Simulation summary

SbRh3 (space group Pm-3m) / rVV10 (remark: without LO-TO splitting) / ω_max(Γ) 215 cm⁻¹
InScGaB2N5 (space group Cm) / DFT (r2SCAN) (remark: without LO-TO splitting) / ω_max(Γ) 982 cm⁻¹
MgCd4S5 (space group I-4m2) / BEEF-vdW (remark: without LO-TO splitting) / ω_max(Γ) 349 cm⁻¹
Cu2Ag3 (space group C2/m) / MACE-MPA-0 (machine-learned potential) (remark: without LO-TO splitting) / ω_max(Γ) 164 cm⁻¹
rhombohedral Sb2Te3, [1-100], [11-20] shear strain component = +1.2% / MACE-MPA-0+D3(BJ) (machine-learned potential) (remark: without LO-TO splitting) / ω_max(Γ) 174 cm⁻¹; vs measured: unstrained Sb2Te3 (rhombohedral, R-3m): highest zone-centre phonon = 165 cm⁻¹ (Raman spectroscopy)
GeO2 (space group Ima2), +2% [100] uniaxial strain, lateral dimensions fixed / DFT-PBEsol (remark: without LO-TO splitting) / ω_max(Γ) 943 cm⁻¹; vs measured: unstrained GeO2 (rutile-type, P42/mnm): highest zone-centre phonon = 873 cm⁻¹ (300 K, micro-Raman spectroscopy)
CaPt3P (space group P4mm) / PET-MAD-S 1.6 (machine-learned potential) (remark: without LO-TO splitting) / ω_max(Γ) 431 cm⁻¹
ScCu2Al (space group Fm-3m) / DFT (r2SCAN) (remark: without LO-TO splitting) / ω_max(Γ) 291 cm⁻¹
hcp Hf (space group P63/mmc), +1% biaxial strain in the (10-10) plane / DFT-PBEsol (remark: without LO-TO splitting) / ω_max(Γ) 96 cm⁻¹
Hg3Se2Te (space group P3m1) / DFT-PBEsol (remark: without LO-TO splitting) / ω_max(Γ) 171 cm⁻¹
Au2In (space group Fd-3m) / PET-OMat-S (machine-learned potential) (remark: without LO-TO splitting) / ω_max(Γ) 194 cm⁻¹
BaSrBiVO6 (space group R3) / LC-ωPBE (remark: without LO-TO splitting) / ω_max(Γ) 876 cm⁻¹
Ni5ZnSe (space group P4/mmm) / SevenNet-l3i5 (machine-learned potential) (remark: without LO-TO splitting) / ω_max(Γ) 251 cm⁻¹
SrPdCl6 (space group R-3m) / DFT-PBEsol (remark: without LO-TO splitting) / ω_max(Γ) 324 cm⁻¹
MgCu2SiS4 (space group I-42m) / DFT (LDA) (remark: without LO-TO splitting) / ω_max(Γ) 513 cm⁻¹
rhombohedral Bi2Se3, -1.5% [0001] uniaxial strain / PET-OMAD-S+D3(BJ) (machine-learned potential) (remark: without LO-TO splitting) / ω_max(Γ) 184 cm⁻¹; vs measured: unstrained Bi2Se3 (R-3m): highest zone-centre phonon = 177.7 cm⁻¹ (4 K, Raman scattering)
CsRbTe2 (space group Pmc21), (001)-plane biaxial strain: -1% / PET-OMat-S+D3(BJ) (machine-learned potential) (remark: without LO-TO splitting) / ω_max(Γ) 162 cm⁻¹
SrPt2Zn3 (space group P6/mmm) / SevenNet-l3i5 (machine-learned potential) (remark: without LO-TO splitting) / ω_max(Γ) 213 cm⁻¹
Cd3SSeTe (space group P3m1) / DFT (r2SCAN) (remark: without LO-TO splitting) / ω_max(Γ) 267 cm⁻¹
BeZnTe2 (space group P3m1) / DFT-PBEsol (remark: without LO-TO splitting) / ω_max(Γ) 463 cm⁻¹
SrMoO4 (space group C2/c) / DFT (r2SCAN) (remark: doubtful: two programs disagree under PBEsol; without LO-TO splitting) / ω_max(Γ) 886 cm⁻¹; vs measured: SrMoO4 (I41/a): highest zone-centre phonon = 888 cm⁻¹ (spontaneous Raman)
Ir2NiCuAl4 (space group Cmmm) / hybrid DFT (HSE06) (remark: without LO-TO splitting) / ω_max(Γ) 416 cm⁻¹
Al3Ni2 (space group Immm), (100)-plane biaxial strain: +1% / DFT (r2SCAN) (remark: without LO-TO splitting) / ω_max(Γ) 360 cm⁻¹
YCrF6 (space group R-3), -4.5% biaxial strain in the (0001) plane / DFT-PBEsol (remark: without LO-TO splitting) / ω_max(Γ) 623 cm⁻¹